Simulation summary

At the HSE06 level, magnesium scandium niobium oxide (Mg2ScNbO6) in R3, No. 146 shows a calculated minimum vertical band gap of 5.542 eV.

As measured, BeSe (F-43m) has a highest zone-centre phonon of 501 cm⁻¹ (film, Raman scattering). At the GFN1-xTB (tight binding) level, BeSe in P42/mnm (remark: without LO-TO splitting) shows a highest Γ-point phonon frequency of 611 cm^-1.

According to SG4, AgAlSiTe4 in I-4, No. 82 has a directionally averaged hole effective mass (harmonic mean) of 0.241 m_0.

At the r²SCAN level, Al6P3As2Sb in Pmm2, No. 25 shows an electron effective mass of 0.31 m_0.

At the GGA-PBEsol level, silver mercury gallium sulfide (AgHg2GaS4) in I-42m, No. 121 shows a min. optical phonon freq. at Γ (imag. as negative) of 28.00 cm^-1.

According to GGA-PBEsol, MgAg2SiSe4 in I-42m (+1.5% uniaxial strain along [001]) (remark: without LO-TO splitting) has a highest Γ-point phonon frequency of 405 cm^-1.

According to GGA-PBEsol, Cs2KYNb2O8 in P3m1 has a ΔE_f of -2.66 eV/atom.

In the lab, PbS (Fm-3m) shows a shear modulus of 27.9 GPa (isotropic average of measured elastic constants), a Young's modulus of 84 GPa (cubic, polycrystal, 293 K), a C11 of 126.1 GPa (rock salt, 300 K), a C12 of 29.8 GPa (cubic), a C44 of 25 GPa (single crystal) and a Poisson's ratio of 0.267 (isotropic-solid value). At the r²SCAN level, galena (PbS) in Fm-3m shows a G_Hill of 32.29 GPa, an E_Hill of 81.75 GPa, an elastic stiffness c11 of 138.9 GPa, an elastic stiffness c12 of 17.75 GPa, an elastic stiffness c44 of 20.60 GPa and a Poisson's ratio (Hill) of 0.266.